Simulation summary

* double perovskite barium indium niobate: r2SCAN formation energy -2.9 eV/atom
* AgSc2O2(PO4) (P21/c): r2SCAN+rVV10 formation energy -2.9 eV/atom
* orthorhombic dicobalt phosphide: PBEsol formation energy -0.6 eV/atom [expt.: formation enthalpy = -196 kJ/mol, or -0.677 eV/atom (298 K)]
* MnO (manganese(II) oxide) (R-3m): HSE06 formation energy -1.9 eV/atom [expt.: MnO (cubic, Fm-3m): formation enthalpy = -385 kJ/mol (298 K)]
* PtTiSF6 (C2): r2SCAN+U+rVV10 formation energy -2.5 eV/atom
* Nb2SeS2 (C2): r2SCAN+rVV10 formation energy -1.3 eV/atom
* La3ScGe3 (Cc): r2SCAN formation energy -0.9 eV/atom
* LiFe6Ge4 (R-3m): r2SCAN formation energy -0.1 eV/atom
* stannite Cu2HgSiTe4: r2SCANh formation energy -0.2 eV/atom
* Ba2Al2Te5 (Cmc2_1): r2SCAN formation energy -1.2 eV/atom
* wurtzite mercury selenide (P6_3mc): r2SCAN formation energy -0.3 eV/atom [expt.: HgSe (F-43m): formation enthalpy = -10.4 kcal/mol, or -0.225 eV/atom (298 K)]
* K4(S2)(CO3) (Amm2): r2SCAN formation energy -1.5 eV/atom
* Mg2IrO4 (P2/m): r2SCAN formation energy -2.1 eV/atom
* TiWO5 (P-1): r2SCAN+rVV10 formation energy -2.7 eV/atom
* Ti2Fe3Si (P6_3/mmc): r2SCAN formation energy -0.5 eV/atom [expt.: Ti2Fe3Si (alloy, P63/mmc): formation enthalpy = -335.4 kJ/mol (isoperibolic calorimetry)]
* CaZnUO5 (Pca2_1): r2SCAN formation energy -2.9 eV/atom